DFT results

crystal; space group; case; theory; remark; result; lab value
Ba2AuN; Fd-3m, #227; -; HSE06; -; theoretical bandgap 1.03 eV; -
Pr2CuGaO6; P21/c, #14; -; r²SCAN; -; "density ρ 7.29 g cm⁻³; energy above the lowest-energy combination of other phases 35 meV/atom"; -
sodium nickel fluoride (NaNiF3); Cmcm, #63; -; r2SCAN+rVV10; -; theoretical bandgap 3.31 eV; -
Cs2BaCdSb2; Pmc21; -; HSE06; -; theoretical minimum direct energy gap 0.85 eV; -
PaPS; I4/mmm, #139; -; r²SCAN; -; volume per atom 19.4 Å^3/atom; -
orthorhombic lanthanum lutetium oxide; -; -; r²SCAN; -; volume per atom 14.6 Å^3/atom; -
CsMoF4; P4/mmm; -; r²SCAN; -; "maximum atomic magnetic moment μ_max 1.65 μ_B; saturation magnetisation μ_0M_s 0.00 T; energy of the lowest non-ferromagnetic order relative to the ferromagnetic state -103 meV per magnetic atom"; -
sodium molybdate (Na2MoO4); Fd-3m, #227; -; an optimally tuned hybrid (PBE-based); -; "tuned short-range Hartree–Fock exchange fraction 24.3 %; spread of the WF selected for tuning 1.06 Å²"; -
HfInB; P-6m2; -; r²SCAN; -; ΔHf -0.61 eV per atom; -
YbCoH3; Pm-3m, #221; -; r²SCAN; -; total magnetic moment per atom 0.00 Bohr magnetons per atom; -
EuSF; P4/nmm; -; r²SCAN; -; total magnetic moment per atom 2.00 Bohr magnetons per atom; -
Sr3Lu2O5Br2; I4/mmm, #139; -; HSE06; -; theoretical bandgap 4.83 eV; -
Heusler Co2TiAl; Fm-3m; double counting: fixed, kelvin: 600; PBEsol+DMFT at 600 K with a fixed double counting, paramagnetic; -; "band gap of the paramagnetic state from DMFT 0.0 eV; effective mass enhancement from dynamical mean-field theory 1.7; DMFT electronic specific heat coefficient per formula unit 19.5 mJ/(mol K²); largest long-lived local moment of the paramagnet along a single axis from dynamical mean-field theory 0.4 μ_B; largest single-axis instantaneous local moment from dynamical mean-field theory 1.58 μ_B"; -
KLa(O2)2; I-42d, #122; -; HSE06; -; theoretical minimum direct energy gap 5.42 eV; -
monoclinic silver(I) telluride; -; -; HSE06; -; theoretical bandgap 0.55 eV; band gap 0.06 eV
Li5ON; R-3m, #166; -; the RPA on the volume (on PBEsol's orbitals); -; RPA equilibrium volume 8.43 Å^3/atom; -
Cs3Cu2O3; I4/mmm; -; r²SCAN; -; ΔHf -1.07 eV per atom; -
SrCaFe2O6; Pmn21, #31; -; r²SCAN; -; "maximum atomic magnetic moment μ_max 3.45 μ_B; saturation magnetisation μ_0M_s 0.00 T; Fermi-level spin polarization magnitude 0.0 %; energy of the lowest non-ferromagnetic order relative to the ferromagnetic state 0.0 meV per magnetic atom"; -
ZrSeS; P21/m, #11; -; the RPA on formation and cohesion (on PBEsol's orbitals); from hcp Zr; formation energy from exact exchange plus RPA correlation (EXX+RPA) -1.60 eV per atom; -
Ca5AuBi3; P63/mcm, #193; -; r²SCAN; -; total magnetic moment per atom 0.00 Bohr magnetons per atom; -
rhombohedral YOF; R-3m; -; r2SCAN+rVV10; -; volume per atom 13.0 Å^3/atom; volume 13.10 Å³/atom (diffraction)
LiHgAlCl4; I-4; -; HSEsol; -; total magnetic moment per atom 0.00 Bohr magnetons per atom; -
beta-HfNBr; R-3m; -; r2SCAN+rVV10; -; "density ρ 8.23 g cm⁻³; energy above the lowest-energy combination of other phases -157 meV/atom; cohesive energy of the solid 6.27 eV per atom"; -
K2NaP; P63/mmc, #194; -; r2SCAN+rVV10; -; ΔHf -0.42 eV per atom; -
Rb2CuMgF6; Pmmm, #47; -; r²SCAN; -; ΔHf -2.94 eV per atom; -
PdSeS; Pc, #7; -; HSE06; -; theoretical bandgap 1.16 eV; PdSeS (PdS2 type): band gap 0.65 eV
KVMoF6; F-43m, #216; -; HSE06; -; "maximum atomic magnetic moment μ_max 2.27 μ_B; saturation magnetisation μ_0M_s 0.00 T"; -
Ca2FeNbO6; P21/c, #14; -; PBE; -; "maximum atomic magnetic moment μ_max 3.76 μ_B; saturation magnetisation μ_0M_s 0.00 T; energy of the lowest non-ferromagnetic order relative to the ferromagnetic state -49 meV per magnetic atom"; -
CoSnF6; R-3, #148; -; PBE; -; volume per atom 14.6 Å^3/atom; volume 13.65 Å³/atom (diffraction)
Na2Mn3Cl8; R-3m, #166; -; r2SCAN+U; -; ΔHf -1.78 eV per atom; -
FeCoRhSi; F-43m, #216; -; r²SCAN; -; "maximum atomic magnetic moment μ_max 3.23 μ_B; saturation magnetisation μ_0M_s 1.34 T; Fermi-level spin polarization magnitude 53 %; energy of the lowest non-ferromagnetic order relative to the ferromagnetic state 43 meV per magnetic atom"; -
Li2TlBO3; C2/m, #12; -; r²SCAN; -; "density ρ 4.27 g cm⁻³; cohesive energy of the solid 4.88 eV per atom"; -